| formula | space group | system | method | remark | result | lab value |
|---|---|---|---|---|---|---|
| trigonal TaCrGaC | P-3m1 | (11-20) surface plane, d_slab = 4.5 Å | r2SCAN | doubtful: the cells may be in different spin or electronic states, so their differences needn't come from the stated change | surface energy γ 2.42 J/m² | - |
| triclinic In6Al2P5As3 | P1 | neutral P vacancy (site 3 of 5), 32-atom simulation cell, with respect to the elemental phases | HSE06 | doubtful: it includes the strain energy of another functional's geometry | E_f 2.85 eV | - |
| InAlO2 | R-3m | neutral O interstitial, 28-atom cell, from the pure elements | r2SCAN | - | E_f -0.22 eV | - |
| MgZn7O8 | Cm | neutral Zn vacancy (site 6 of 7), 32-atom cell | r2SCAN | - | average outward relaxation of the first-neighbor shell around the defect 0.157 Å; maximum atomic displacement in the host lattice 0.161 Å | - |
| PtNiCu2Al6 | P3m1 | neutral Cu vacancy (next to 8 Al and 3 Pt), 30-atom cell, from the pure elements | vdW-DF2 | doubtful: it includes the strain energy of another functional's geometry | E_f 0.11 eV | - |
| AuAsO4 | I-4 | - | HSEsol+SOC | - | calculated VBM–CBM gap 3.73 eV | - |
| monoclinic calcium metavanadate | C2/c | - | PBEsol | - | bulk modulus B 38 GPa | CaV2O6 (C2/m): bulk modulus = 49.1 GPa (powder, high-pressure synchrotron X-ray diffraction) |
| Ba2AgSi | - | (11-20) thin film, ~9 Å thick, indexed on the ordered crystal's axes, outermost Ag replaced by Zn | HSE03 | - | work function 2.56 eV | - |
| orthorhombic CoPt5 | Amm2 | - | PBEsol | - | lattice constant a 4.545 Å; cell parameter along the b axis 2.718 Å; c-axis length 14.12 Å | - |
| monoclinic Ta2ReS5Se | Cm | - | rVV10 | - | calculated VBM–CBM gap 0.00 eV | - |
| triclinic La3Y6In9Bi2Te16 | P1 | closely spaced impurity pair | HSE06 | - | calculated energy gap between occupied and unoccupied states 0.000 eV | - |
| tetragonal GaAl2BN4 | I-4 | (100) surface plane, d_slab = 4.2 Å | r2SCAN | - | ionization energy 5.47 eV | - |
| tetragonal CaPdPtGe2 | P4/nmm | (100) surface plane, d_slab = 6.5 Å | r2SCAN | doubtful | D(E) averaged from about 0.2 eV below to about 0.2 eV above E_F 0.544 states/eV per atom | - |
| α-cuprous aluminum tetrabromide | - | (101) surface plane, d_slab = 10.0 Å | r2SCAN | - | electron affinity χ 2.84 eV | - |
| AuPd2InSn2 | P-3m1 | (10-10) surface, 7.9 Å film | r2SCAN+SOC | - | work function 4.44 eV | - |
| MgSc2Hf | R-3m | (10-10) surface, 9.2 Å film | HSE06 | - | calculated VBM–CBM gap 0.00 eV | - |